Simulation summary

r²SCAN+U+rVV10 gives MnKO₂ [No. 31] a mass per unit volume of 3.98 g/cm3.
r²SCAN+U gives orthorhombic Co$_{2}$Cs$_{2}$O$_{5}$ [Cmc2$_{1}$] a mass per unit volume of 4.10 g/cm3 and a formation energy with respect to competing phases of 97 meV per atom.
r2SCAN meta-GGA predicts that tetragonal CsCuNa$_{4}$ [I4/mcm] has a magnetization M of 0.00 μB per atom.
HSE06 hybrid DFT predicts that orthorhombic BFO [Amm2] has a theoretical band-gap energy of 8.90 eV.
r2SCAN meta-GGA predicts that AlZn₃Nd₄ [No. 229] has a bulk modulus B$_{0}$ of 56 GPa.
r2SCAN meta-GGA predicts that monoclinic Ag$_{3}$C$_{6}$CoN$_{6}$ [C2/m] has a mean atomic volume of 16.6 Å³/atom.
r²SCAN+rVV10 predicts that rhombohedral BiS$_{3}$Si [R$\bar{3}$] has a mass per unit volume of 4.55 g/cm3, a formation energy with respect to competing phases of 51 meV per atom and a cohesive energy of 3.87 eV per atom.
HSEsol predicts that rhombohedral Cu$_{3}$K$_{2}$NaP$_{2}$ [R3m] has a magnetization M of 0.00 μB per atom.
r2SCAN meta-GGA gives hexagonal CuGaY [P6$_{3}$/mmc] a mass per unit volume of 6.43 g/cm3, a cohesive energy of 4.18 eV per atom and a DOS(E$_{F}$) of 0.52 per eV per atom.
r2SCAN meta-GGA gives hexagonal BBe$_{2}$F$_{2}$NaO$_{3}$ [P6$_{3}$] a mean atomic volume of 8.3 Å³/atom. Measurements on BBe2F2NaO3 (C2) find a volume of 10.66 Å³/atom (diffraction).
r2SCAN meta-GGA predicts that orthorhombic O$_{4}$RhV [Cmcm] has a mass per unit volume of 5.02 g/cm3, a formation energy with respect to competing phases of -41 meV per atom and a cohesive energy of 5.44 eV per atom.
HSE06 hybrid DFT gives tetragonal Ag$_{2}$RbSbTe$_{4}$ [I$\bar{4}$2m] a theoretical band-gap energy of 0.28 eV.